Mo₂Ta₂CN in I-4m2 | DFT-PBEsol | elastic tensor component C33 430.7 GPa | elastic tensor component C44 137.0 GPa | ħω_p (directional average) 4.303 eV | basal-plane Drude plasma energy ħω_p 4.262 eV | c-axis Drude plasma frequency 4.385 eV | direction-averaged ρλ 12.25 10⁻¹⁶ Ω m²
L10 NiCu in P4/mmm | DFT-PBEsol | average band velocity magnitude at EF 2.899 10⁵ m/s | ħω_p (directional average) 5.862 eV | basal-plane Drude plasma energy ħω_p 6.106 eV | c-axis Drude plasma frequency 5.338 eV | direction-averaged ρλ 6.492 10⁻¹⁶ Ω m² | bulk resistivity × MFP, basal plane 5.797 10⁻¹⁶ Ω m²
brucite-type H₂CdO₂, under biaxial strain of -2.4% in the (0001) plane | r²SCAN+D3(BJ) | CBM effective mass 0.34 m_e
A15 SnV₃ | DFT-PBEsol | volume 14.7 Å³ per atom; vs lab value: volume 15.44 Å³/atom (diffraction)